Within GGA-PBEsol, Si substituting for As (site 1 of 3) in Mo2PAs3 [Cm] (11.1% Si) is found to have a lattice constant a of 8.907 Å, a lattice constant b of 3.232 Å, a lattice constant c of 7.596 Å, a mean distance from the doped site to its 8 nearest neighbours of 2.716 Å and a change in volume per atom of -0.807 %. trigonal Pt1 S2 Se2 Zr1 [P$\bar{3}$m1, No. 164] was studied in PBE+D3(BJ), where its lattice constant a equals 3.660 Å and its lattice constant c equals 21.72 Å. Sb substituting for Ag in AuAgTe4 [P2/c] (1 in 4) was studied in GGA-PBEsol, where its lattice constant a equals 8.920 Å, its lattice constant b equals 4.172 Å, its lattice constant c equals 10.33 Å, its mean distance from the doped site to its 6 nearest neighbours equals 2.991 Å and its change in volume per atom equals -2.888 %. Within GGA-PBEsol, oP10-iron tetraboride is found to have a lattice constant a of 4.479 Å, a lattice constant b of 5.274 Å and a lattice constant c of 2.992 Å. When it is measured, a = 4.579, b = 5.298, c = 2.999 Å (orthorhombic Pnnm, single crystal X-ray diffraction, on the paper's own axes).